Computed values

[r2SCAN+D3(BJ)] triclinic C₆H₅FN₂ [P-1], at 1.5 GPa (remark: doubtful): directional harmonic mean hole mass ⟨1/mh*⟩⁻¹ = 4.223 m0
[MS-PBEl] orthorhombic ordered HgSnSe₁.₅Te₀.₅ [Amm2]: electronic density of states near the Fermi level (within about 0.2 eV) = 0.347 states/eV per atom
[M06-HF] cubic Sr₂UCdO₆ [Fm-3m]: calculated lowest direct band-gap energy E_dir = 12.01 eV
[DFT-PBEsol] monoclinic C₆H₁₂N₂Te₄Sn [C2/c] (remark: doubtful: it includes the strain energy of another functional's geometry): ΔHf = 0.0 eV per atom
[DFT-r2SCAN] W3CrB4 [Imm2]: unit-cell parameter a = 3.077 angstrom, cell parameter along the b axis = 3.090 angstrom, c-axis lattice parameter = 16.64 angstrom, ρ_calc = 13.58 g cm⁻³, average nearest-neighbour interatomic distance = 2.065 angstrom, minimum first-shell distance around W = 2.282 angstrom
[r2SCAN+D4] triclinic C₂₈H₃₀O₂S₂ [P-1], at 3 GPa (remark: doubtful: the cell isn't fully relaxed): average volume per atom = 8 Å^3/atom; vs experimental value: C28H30O2S2 (P-1) at ambient pressure: volume = 9.95 Å³/atom (293 K, diffraction)
[DFT-PBEsol] tetragonal Y₄RuNi₃ [I4/mmm]: average volume per atom = 19 Å^3/atom
[DFT-HSE06] tetragonal Ba₃Al₂O₆ [I4/mmm]: E_onset (α = 10 μm⁻¹) = 5.453 eV, reflectance (589 nm) = 9.768 %, n(589 nm) = 1.909, extinction coefficient at 589 nm = 0.000, n(193 nm) = 2.184, extinction coefficient at 193 nm = 0.240; vs experimental value: Ba3Al2O6 (Pa-3): refractive index = 1.735 (at 589 nm)
[vdW-DF2] cubic MnIr₂Ge [Fm-3m]: ΔHf = 0.0 eV per atom
[DFT-HSE06] tetragonal CsPbBr₃: average volume per atom = 41 Å^3/atom; vs experimental value: CsPbBr3 (Pnma): volume = 39.83 Å³/atom (diffraction)
[MACE-MPA-0 (machine-learned potential)] LaScAl2O6 [Imm2], -0.8% biaxial strain in the (001) plane: strain energy Es = 1.550 meV per atom, mean in-plane stress (negative in compression) = -2.981 GPa
[M06-2X] N [Cmcm], at 3 GPa: calculated Eg = 12.2 eV; vs experimental value: N2 (Pa-3): optical gap = 8.5 eV (film, 6 K, VUV absorption)
[r2SCAN+D3(BJ)] orthorhombic C₈O₄Se₂ [Pnnm]: average volume per atom = 15 Å^3/atom; vs experimental value: volume = 15.39 Å³/atom (diffraction)
[RPA@r2SCAN] AgRuNi2C [P4/mmm]: ΔHf = 0.3 eV per atom
[vdW-DF3-opt2] hexagonal LaPdP [P6₃/mmc]: electronic density of states near the Fermi level (within about 0.2 eV) = 0.316 states/eV per atom, Hill shear modulus = 47.46 GPa, VRH Young's modulus = 124.3 GPa, second-order elastic constant C11 = 198.1 GPa, second-order elastic constant C12 = 92.26 GPa, second-order elastic constant C13 = 71.63 GPa
[PBEsol+D3(BJ)] tetragonal ordered MgSe₀.₅S₀.₅ [P-4m2] (remark: doubtful): directional harmonic mean hole mass ⟨1/mh*⟩⁻¹ = 0.601 m0